First-principles data

When IrCo3Ni2 (11-20) (space group P3m1, #156) (d_slab = 6.4 Å) is calculated with LDA, the net magnetic moment μ is 1.1 μ_B/atom.
We ran r²SCAN+rVV10 on BaCoSi2 (space group Pmmn) and found that its V/N is 20 Å³/atom.
We ran PBEsol on Mg substituting for Tl in Tl2MnSnTe4 (space group I-42m) (1 in 8) (remark: not the ground state) and found that its total spin moment ms of the cell is 19 μ_B and its maximum local spin moment is 4.216 μ_B.
When a S_N center (5-fold site) in Ca7Mg2N6 (space group C2/m, #12) (site fraction 1/12) is calculated with r²SCAN+D4, the total spin moment ms of the cell is 1 μ_B and the maximum local spin moment is 0.050 μ_B.
We ran r²SCAN+SOC on a Zr_La center in La2IrIn8 (space group Cmmm, #65) (site fraction 1/6) and found that its density of states N(E) averaged over approximately EF ± 0.4 eV is 0.376 states/eV per atom.
We ran PBEsol on a Ni_Pd center in Pd2Cu2Sn (space group C2/m, #12) (site fraction 1/12) and found that its substitution energy is 0.6 eV.
We ran HSE12s on the (101) surface of MgLa2P2 (space group P4/mbm) (10.6 Å film) (remark: doubtful: the gap is so narrow that the bands may be crossed or inverted) and found that its theoretical band gap Eg is 0.1 eV.
When Fe substituting for Mn in Mn2V3O8 (space group C2/m) (1 in 4) is calculated with HSE06 (remark: doubtful: it includes the strain energy of another functional's geometry), the substitution energy is 1.3 eV.
We ran AM05 on a neutral Ar_i center in AgTlSnF6 (space group P312, #149) (27-atom host supercell, chemical potentials taken from the elemental phases) (remark: doubtful: it includes the strain energy of another functional's geometry) and found that its formation energy is 0.7 eV.
We ran r²SCAN+rVV10 on F substituting for O in Zr4C3O (space group Cmmm) (1 in 4) and found that its substitution energy is 1.3 eV.
We ran PET-MAD-S 1.6 (machine-learned potential) on Nb3V4Sn2 (space group P-3m1, #164) and found that its Hill shear modulus is 53.76 GPa, its Young's modulus E in the Hill approximation is 143.3 GPa, its C11 is 238.6 GPa, its C12 is 110.5 GPa, its C13 is 75.66 GPa and its C33 is 281.6 GPa.
When KCN (001) (space group Pmmn, #59) (d_slab = 21.1 Å) is calculated with LDA, the theoretical Eg^dir is 4.429 eV.
We ran PBEsol on a Mn_Hf center in Hf2GaAl3 (space group R-3m, #166) (site fraction 1/8) and found that its substitution energy is 1.9 eV.
We ran r²SCAN on the (11-20) surface of LiYbPb (space group P-6m2) (9.7 Å film) and found that its work function φ is 3.5 eV.
When HfSn3Se8 (space group P-1, #2) is calculated with vdW-DF-cx, the theoretical HOMO-LUMO energy gap ΔEHL is 0.000 eV.
When a Te_S center (5-fold site) in MnSbS2Cl (space group Pnma, #62) (site fraction 1/16) is calculated with PBEsol (remark: not the ground state), the total spin moment ms of the cell is 40 μ_B and the maximum local spin moment is 4.318 μ_B.
We ran HSE06 on the (110) surface of Cr2Al3 (space group P4132) (9.1 Å film) and found that its work function φ is 4.2 eV.
We ran HSE06 on Y3Ni (space group Pnma) and found that its theoretical band gap Eg is 0.0 eV. Experiment gives it a band gap of 0 eV (metallic, no gap).
We ran HSEsol on As substituting for Si (site 3 of 3) in Ge5Si3C6 (space group Cm) (1 in 9) and found that its density of states N(E) averaged over approximately EF ± 0.4 eV is 0.126 states/eV per atom.
When a vanadium-on-Zr substitution in a sheet of ZrS2 (25% V doping) is calculated with PBEsol+DMFT, the maximum PM-phase persistent d-shell moment is 1.060 μ_B and the instantaneous d-shell moment (maximum over sites) is 1.868 μ_B.
When AlIn3AsSb3 (space group Cm, #8) is calculated with MACE-MPA-0 (machine-learned potential), the ΔEf is -0.2 eV per atom.
We ran AM05 on Ba3GeO (space group Pm-3m, #221) and found that its vL (polycrystal) is 3.755 km s⁻¹, its S-wave velocity of the polycrystalline material is 2.226 km s⁻¹ and its θD^el is 234.5 K.
We ran r²SCAN on ScTe (110) (space group P4/nmm, #129) (d_slab = 11.3 Å) and found that its average nearest-neighbor distance is 2.877 Å, its z_max − z_min of the slab's atomic positions is 9.304 Å and its minimum atomic pair distance r_min is 2.813 Å.
We ran LDA on Y8CSe3S4 (space group R-3m, #166) and found that its density of states N(E) averaged over approximately EF ± 0.4 eV is 0.360 states/eV per atom.